Calculated properties

r2SCAN+rVV10 run on orthorhombic LaInO3(100)/monoclinic BiScO3(010) interface finished: interface dipole (ID) = 0.28 eV
MS2 run on SnNbNi2 (Fm-3m) finished: cell volume per atom = 14.4 Å³ per atom [expt.: volume 14.74 Å³/atom (diffraction)]
r2SCAN+SOC run on AlMnVC (P-3m1) finished: orbital magnetic moment of manganese with spins along c = 0.018 μB, orbital moment per Mn atom (M ∥ a) = 0.020 μB
r²SCAN run on manganese aluminate (Imma) finished: Néel temperature = 97 K, mean-field estimate of the ordering temperature = 264 K, Curie-Weiss temperature θCW = -284 K, total magnon bandwidth W_mag = 29 meV, largest spin-wave velocity = 13 km/s, smallest spin wave velocity = 2.7 km/s [expt.: MnAl2O4 (spinel, Fd-3m): Néel temperature 40 K, Curie-Weiss temperature -143 K]
r²SCAN run on Ir2CoLa8 (C2/m) finished: magnitude of the Ir quadrupole coupling constant = 678 MHz, highest pure quadrupole resonance frequency of iridium = 340 MHz
HSE run on non-crystalline La2Si2O7, Cu_i center (remark: this method missed its lab check; a learned potential made the glass; often inside a band) finished: std. dev. over sites, vertical level vs. VBM, +1 → +2 = 0.46 eV
r2SCAN+rVV10 run on AuAg2SbSe4 (I-4) finished: EFG Vzz (Au) = -3.58 ×10²¹ V/m², asymmetry parameter of the electric field gradient at Au = 0.00, magnitude of the Au quadrupole coupling constant = 47.4 MHz, highest pure quadrupole resonance frequency of gold = 23.7 MHz
r2SCAN0 run on D022 Ni3V finished: enthalpy of formation = 0.00 eV/atom
r²SCAN run on amorphous Ti0.9Ta0.1O2.05 on single-layer MoSe2 (remark: a learned potential made the glass; this method failed its lab check) finished: insulator density = 3.659 g/cc, ion-clamped dielectric constant of the insulator = 4.403
r2SCAN+rVV10 run on Bi3Ba10Sb3 (P-62m) finished: enthalpy of formation = -1.21 eV/atom
r2SCAN with HSE06 band edges run on NaVO2F2 (P21), interstitial F, in the growth that favours it most finished: E_form at the VBM (q = +3) = -0.97 eV, E_form at the VBM (q = +2) = -1.59 eV
r²SCAN run on Y3Ca (P-6m2) finished: EFG Vzz (Ca) = -2.27 ×10²¹ V/m², asymmetry parameter of the electric field gradient at Ca = 0.00, magnitude of the Ca quadrupole coupling constant = 2.24 MHz, highest pure quadrupole resonance frequency of calcium = 0.480 MHz
r²SCAN run on Pu3TlO9 (Cmmm) finished: cell volume per atom = 17.3 Å³ per atom
r2SCAN with HSE06 band edges run on tungsten trioxide (P2_1/c), As_W center, optimal growth conditions for forming the defect finished: E_form at the VBM (q = +2) = 0.11 eV, E_form at the VBM (q = 0) = 2.68 eV, E_form at the VBM (q = -1) = 3.83 eV
r2SCAN+SOC run on AuCuTeSe3 (P2_1/m), hole-type charge carriers (remark: The undoped crystal's own electrons and holes change the coefficient by 10 μV/K or more up to 10¹⁹ per cm³ at 300 K, up to 10²⁰ at 600 K and up to 10²⁰ at 900 K, and the second set's often at heavier doping and lower temperature too. Those values, of which some even have their sign reversed, hang on the gap, and on giving electrons and holes the same relaxation time. r2SCAN usually makes a gap too narrow. HSE06 gives these bands a gap of 0.37 eV) finished: peak relaxation-time-normalized power factor at 300 K with S at least 100 μV K⁻¹ in absolute value = 4.2 ×10¹⁰ W/(m K² s), peak relaxation-time-normalized power factor at 600 K with S at least 100 μV K⁻¹ in absolute value = 14 ×10¹⁰ W/(m K² s)
HSE06+SOC run on Mg2SnO4 (Pbam), electrons finished: thermopower S with 1e+19 carriers/cm³ at 300 K = -167 μV/K